DFT results

## BaPdZn2 [R3m]
MACE-MPA-0 (machine-learned potential) results
bulk elastic modulus: 40 GPa

## Ge1 Li9 Si2 [Immm]
DFT-PBEsol results
average volume per atom: 15 Å³ per atom

## Al1 In1 Mg1 Se4 [I-4], Ge incorporated on the Al sublattice (Ge_{Al}), on 1 of 8 sublattice sites
DFT (LDA) results
remark: doubtful: the moment doesn't fit the electron count, so bands are partly filled on this k-mesh
calculated maximum bandgap in the neighbourhood of the Fermi energy: 1.332 eV
calculated HOMO-LUMO gap: 0.000 eV

## Ag3 Bi1 Se4 [Pmn2_1]
DFT-HSE06 results
electronic density of states near the Fermi level (within about 0.4 eV): 0.219 states/eV per atom

## Cu1 Pt2 Zn1 [R-3m], neutral vacant Pt site (Va_{Pt}), supercell size: 36 atoms
DFT-r2SCAN results
electronic density of states near the Fermi level (within about 0.4 eV): 0.447 states/eV per atom

## La1 Ru2 Sb2 [Cmme], Pt incorporated on the Ru sublattice (Pt_{Ru}) (5-fold site), on 1 of 12 sublattice sites
DFT-PBEsol results
substitution energy E_sub: -1.3 eV

## Sn4Ge4SSe7 [Pm], neutral Sn vacancy (site 3 of 3), 32-atom cell, from the pure elements
r2SCAN+rVV10 results
formation energy E_f: 1.8 eV

## Zn3V2O8 [Cmce], In substituting for Zn (site 1 of 2), 1 in 6
DFT-PBEsol results
calculated maximum bandgap in the neighbourhood of the Fermi energy: 2.529 eV
calculated HOMO-LUMO gap: 0.000 eV
expt.: undoped Zn3V2O8 (Cmce): band gap 2.96 eV (powder, UV-vis absorption edge with integrating sphere)